Simulation summary

BEEF-vdW predicts that Pb2Hg4Se3S3 (space group P1) (+3% biaxial strain in the (001) plane) (remark: doubtful: it relaxed to a cell whose proportions differ from the given one's by over 8%) has an energy relative to the unstrained cell of 1.344 meV/atom and a mean in-plane stress, positive in tension of 0.188 GPa.
rev-vdW-DF2 gives A15 Mo3Sn (space group Pm-3n) a volume of 16.5 Å³ per atom.
r²SCAN predicts that Ba1 O7 Te2 Zn1 (space group Ama2, no. 40) (-3% equibiaxial strain in (001), other strain components zero) has a lowest optical phonon at the zone centre (negative if imaginary) of 50.91 cm⁻¹.
DD-r2SCANH gives At3 K1 Na2 (space group P3̄m1, no. 164) a theoretical smallest direct gap of 4.823 eV.
optB86b-vdW predicts that 1T-PtTe₂ has a theoretical band gap of 0.00 eV. Experimentally, PtTe2 (1T monolayer, P-3m1) has a band gap of 0.51 eV (monolayer, film, scanning tunneling spectroscopy).
DFT-LDA gives Ga6P2As3Sb (space group P-4m2) (+3% biaxial strain in the (001) plane) (remark: doubtful: the gap is so narrow that the bands may be crossed or inverted) a theoretical smallest direct gap of 0.096 eV.
GGA-PBEsol gives Cs2Li4Br3Cl3 (space group I222) a bulk modulus of 20 GPa.
r²SCAN predicts that Cl3 I1 Mg1 Rb2 (space group Immm, no. 71) has a theoretical band gap of 4.58 eV.
LAK gives F6 Ir1 Na1 (space group R3̄m, no. 166) a magnetic moment of 0.25 μB per atom.
r²SCAN gives Ca1 Mg2 P2 (space group P3̄m1, no. 164) an electron effective mass of 0.41 electron masses.
PET-OMat-S (machine-learned potential) gives ordered In₀.₇₅Al₀.₂₅P₀.₆₂₅As₀.₃₇₅ (space group Cm, no. 8) a lowest optical phonon at the zone centre (negative if imaginary) of 45.83 cm⁻¹.
rVV10 predicts that ordered W₀.₂₅Mo₀.₇₅Se₂ (space group P6̄m2, no. 187) (+1.5% [112̄0] uniaxial strain) has a volume of 21.5 Å³ per atom.
HSE gives F6 H1 Hf1 Tl1 (space group P1, no. 1) a theoretical band gap of 7.02 eV.
HSE predicts that Ge4 Ti1 W1 (space group F222, no. 22) has a volume of 15.4 Å³ per atom.
HSE predicts that Al4 As3 In3 P4 (space group R3m, no. 160) (external pressure of 4 GPa) has a theoretical smallest direct gap of 1.974 eV.
HSE predicts that BaCaW2O8 (space group I-4) has a theoretical band gap of 5.87 eV.
r²SCAN gives half-Heusler VCoSb (external pressure of 2.5 GPa) (remark: doubtful) a magnetic moment of 0.33 μB per atom. As measured, VCoSb (C1b, F-43m) at ambient pressure has a saturation moment per atom of 0.06 μB (annealed at 850 C, weak itinerant ferromagnet, static magnetization).
rVV10 predicts that Mg1 O6 S2 (space group R3, no. 146) has an elastic constant C33 of 32.28 GPa, an elastic constant C44 of 3.16 GPa and a Poisson's ratio (Hill average) of 0.232.
rev-vdW-DF2 predicts that trigonal Se (shear strain of +2.25% between the [0001] and [11̄00] directions) (remark: without LO-TO splitting) has a highest zone-center phonon of 205 cm⁻¹. Experimentally, unstrained Se (P3221) has a highest zone-centre phonon of 237 cm⁻¹ (Raman-active A1 mode).
r²SCAN predicts that As3 Ga2 In2 N1 (space group R3m, no. 160) has a formation energy of -0.08 eV per atom.
r²SCAN gives Hg3BiClI2 (space group Pm) (on the lattice of Cd3BiClI2) a mean distance to the nearest neighbour of 2.753 Å and a mean distance from the Hg site to its 4 nearest neighbours of 2.910 Å.
r2SCAN+rVV10 predicts that Ba1 Ni2 O7 Si2 (space group I4/mmm, no. 139) (remark: not the ground state) has a largest spin moment on one atom of 1.659 μB.
r2SCAN+SOC predicts that La1 Sr4 (space group R3̄m, no. 166) has a theoretical band gap of 0.00 eV.
r²SCAN gives NbCoNiAl (space group F-43m) (+2% uniaxial strain along [111]) a lowest optical phonon at the zone centre (negative if imaginary) of 164.2 cm⁻¹.
HSE predicts that Ti4C3 (space group C2/m) has a volume of 11.3 Å³ per atom.
GGA-PBEsol gives delafossite CuAlO2 (space group R-3m) a lowest optical phonon at the zone centre (negative if imaginary) of 153.4 cm⁻¹.
PET-OMAD-S (machine-learned potential) gives FeCoAl2 (space group Fm-3m) a volume of 11.3 Å³ per atom.
SevenNet-l3i5 (machine-learned potential) predicts that Cr1 Mo2 Pd6 Zn3 (space group Cmmm, no. 65) (remark: not the ground state; doubtful: it relaxed to a cell whose proportions differ from the given one's by over 8%) has a formation energy of -0.24 eV per atom.
r²SCAN gives MgTaCu2 (space group Pmmm) a density of states within about 0.2 eV of the Fermi level of 0.572 states/eV per atom, a mean Fermi velocity of 5.837 10⁵ m/s, a shear modulus (Hill average) of 51.35 GPa, a Young's modulus (Hill average) of 134.5 GPa, a Poisson's ratio (Hill average) of 0.310 and a longitudinal speed of sound in a polycrystal of 4.484 km/s.
AM05+U predicts that ordered Cd₀.₂₅Zn₀.₇₅S₀.₅Se₀.₅ (space group R3m, no. 160) has a volume of 21.9 Å³ per atom.
vdW-DF2 gives Ba3 Ge1 N1 (space group Pm3̄m, no. 221) a theoretical band gap of 0.00 eV.
GGA-PBEsol predicts that MgCd2ZnSe4 (space group R3m) has a lowest optical phonon at the zone centre (negative if imaginary) of 27.96 cm⁻¹.